Pb4SSe3 [Pmm2, #25], started as Pm | r2SCAN+rVV10 | volume: 28.4 Å³ per atom
SiO2 [P6_222, #180], +0.75% biaxial strain in the (10-10) plane | Tersoff (force field) | volume: 14.4 Å³ per atom [observed: unstrained SiO2 (P6222): volume 13.23 Å³/atom (diffraction)]
Ag | DFT-PBE | volume: 17.8 Å³ per atom [observed: volume 16.87 Å³/atom (diffraction)]
MgCd2Mn3Te6 [P4/mmm], at 2 GPa | MACE-MPA-0 (machine-learned potential) | volume: 25.5 Å³ per atom
W2MoO9 [Cmmm, #65] | DFT-PBEsol | volume: 15.0 Å³ per atom
Sc2InAl2N5 [C2/m, #12] | PET-OMat-S (machine-learned potential) | volume: 10.6 Å³ per atom
alpha-quartz GeO2 [P3_121, #152] | DFT-PBEsol | volume: 13.6 Å³ per atom [observed: volume 13.53 Å³/atom (diffraction)]
Mn3Pt2Si [I-42d] | DFT-PBE | volume: 15.2 Å³ per atom
Ga6NP5 [C222, #21], +2.4% biaxial strain in the (001) plane | GFN1-xTB (tight binding) | volume: 21.3 Å³ per atom
CoNiCuAl3 [Amm2, #38] | PET-OMat-S (machine-learned potential) | volume: 12.3 Å³ per atom
LuYNi2In [Amm2, #38] | DFT-PBEsol | volume: 19.1 Å³ per atom
WMoN2 [Pmma, #51], +3% uniaxial strain along [010] | DFT-PBE | volume: 10.3 Å³ per atom
Ca7NiPt2O12 [R32, #155] | PBE+U | volume: 12.8 Å³ per atom
HfTiO4 [I-4m2, #119] | CHGNet 0.3.0 (machine-learned potential) | volume: 13.0 Å³ per atom
TaTiSiGe [Pmm2] | DFT-PBE | volume: 15.9 Å³ per atom
GaAlSeS [P3m1], -1.2% biaxial strain in the (0001) plane | r2SCAN+D3(BJ) | volume: 22.8 Å³ per atom
rhombohedral Ni3Se2 [R32, #155] | CHGNet 0.3.0 (machine-learned potential) | volume: 15.2 Å³ per atom [observed: volume 15.22 Å³/atom (diffraction)]
ScAlN2 [R-3m, #166] | DFT-PBEsol | volume: 9.8 Å³ per atom
PbTi2SnS6 [P4/mmm, #123] | MACE-MPA-0 (machine-learned potential) | volume: 21.2 Å³ per atom
CSi5N8 [F-43m] | PET-OMAD-S (machine-learned potential) | volume: 7.7 Å³ per atom
cubic BaTiO3, -4.5% biaxial strain in the (110) plane | DFT-PBE | volume: 12.2 Å³ per atom [observed: unstrained BaTiO3 (Pm-3m): volume 12.89 Å³/atom (diffraction)]
B2 CsI | PBE+D3(BJ) | volume: 47.6 Å³ per atom [observed: volume 47.62 Å³/atom (diffraction)]
MgLu2Al [Fm-3m, #225] | MACE-MPA-0 (machine-learned potential) | volume: 23.6 Å³ per atom
tetragonal CuMnAs, +1.5% biaxial strain in the (001) plane | MACE-MPA-0 (machine-learned potential) | volume: 14.9 Å³ per atom